First-principles data

- InCu10Sr (Pmmm, orthorhombic): r2SCAN meta-GGA plasma frequency ω_p 5.38 eV, root-mean-square Fermi velocity 7.05 ×10⁵ m/s, λ × ρ_0 12.7 ×10⁻¹⁶ Ω m², ω_p,min 4.98 eV, highest plasma frequency ω_p in any direction 5.92 eV, ρλ along the most favorable axis 10.8 ×10⁻¹⁶ Ω m²
- NaHS3 (P21, monoclinic): r2SCAN meta-GGA electron effective mass along [101] 0.33 m_e, b-axis electron effective mass 3.0 m_e, electron effective mass along [10−1] 4.0 m_e
- GeSb (C2/m): r2SCAN+rVV10 shear modulus G 22.6 GPa, E-modulus 54.8 GPa, Poisson ratio 0.21, calculated density 5.73 g/cm³, bulk modulus (K) 23.2 GPa, elastic anisotropy (universal index) 3.8
- BiZnAu4 (P4/mmm, tetragonal): r2SCAN meta-GGA optical absorption per unit volume of a small spherical particle in water between 400 and 700 nm 17 μm²/μm³, optical absorption per unit volume of a small spherical particle in water between 700 and 1350 nm 2.0 μm²/μm³
- U2KRb2O7 (Cmcm, orthorhombic): HSE06 hybrid DFT magnitude of the largest U magnetic moment within atomic spheres 0.82 Bohr magnetons
- ReLa2O5 (I4/m, tetragonal): r2SCAN meta-GGA electron DOS mass m_de 6.3 m_e, N_C (300 K) 3.9e+20 per cm³, energy of the next conduction band above the lowest one 0.25 eV, m_h 3.9 m_e, hole density-of-states effective mass 15 m_e, VB effective density of states at room temperature 1.4e+21 per cm³
- Rb3Pb2MnF9 (P-3m1): HSE06 hybrid DFT magnitude of the largest Mn magnetic moment within atomic spheres 4.25 Bohr magnetons
- HfNa2Te3 (C2/m, monoclinic): r2SCAN+rVV10 shifted to the HSE06 gap refractive index at 589 nm nearly normal to the ab plane 3.56, refractive index at 589 nm for light polarized along b 4.51, n(589 nm) at 3° from the a axis 4.62
- LaPbKBr6 (P-31c, trigonal): r2SCAN+rVV10 B/G 3.33, longitudinal sound velocity 2.30 km/s, transverse sound velocity 1.07 km/s, Debye velocity 1.20 km/s, Debye temperature T_D 106 K, glass limit of κ_lat 0.22 W/m-K
- Fr2GeAs2 (Ibam, orthorhombic): r2SCAN+rVV10 E_above_hull 0.0 meV/atom, calculated density 5.89 g/cm³, ΔH_f (incl. SOC) -0.520 eV/atom
- Zn2LaGe (P4/mmm, tetragonal): r2SCAN meta-GGA volume 22 Å^3/atom
- CoMgGe2O6 (P21/c, monoclinic): r2SCAN+U energy separation to the next valence band of the same spin 0.04 eV
- Cu3Rb2F8 (C2/m, monoclinic): r2SCAN+U mean Bader effective charge Q_B of Rb 0.92 e, mean Bader effective charge Q_B of Cu 1.42 e, mean Bader effective charge Q_B of F -0.76 e
- Pt3Ca2Si (P63/mmc, hexagonal): r2SCAN meta-GGA bulk modulus B 135 GPa
- UHSBr (R3m): r2SCAN+rVV10 occupied S 3p band center relative to the valence band maximum -2.40 eV, number of electrons in occupied 4p states per Br atom 5.1, occupied Br 4p band center relative to the valence band maximum -3.79 eV
- Al5AuPtBa (Imm2, orthorhombic): r2SCAN meta-GGA heat of formation -0.7 eV/atom
- GeSbP (Pm, monoclinic): r2SCAN+rVV10 energy separation between the two highest valence bands 0.20 eV
- BaCu4O4 (P4/nbm): r2SCAN meta-GGA calculated density 5.68 g/cm³
- Mg5TeSe4 (I-4m2, tetragonal): r2SCAN+rVV10 energy separation between the two highest valence bands 0.65 eV
- BiYO3 (C2/c, monoclinic): r2SCAN meta-GGA elastic stiffness C46 13.2 GPa
- CaYCu4 (Immm): r2SCAN meta-GGA closest Cu–Cu contact distance 2.41 Å, shortest Ca–Cu bond length 3.00 Å, shortest Y–Cu bond length 3.01 Å
- NiCoPd2Te6 (R3): r2SCAN meta-GGA ρλ product along the least favorable axis 24.2 ×10⁻¹⁶ Ω m², current spin polarization 45 %
- Zn3V4Y2N3 (C2/c, monoclinic): r2SCAN meta-GGA mean Bader effective charge Q_B of Y 1.69 e, mean Bader effective charge Q_B of V 1.12 e, mean Bader effective charge Q_B of Zn -0.83 e, mean Bader effective charge Q_B of N -1.79 e
- magnesium bromide (R-3m, rhombohedral): r2SCAN+rVV10 heat of formation -1.7 eV/atom [experiment: MgBr2 (P-3m1): formation enthalpy = -524.2 kJ/mol (powder, 298 K, solution calorimetry)]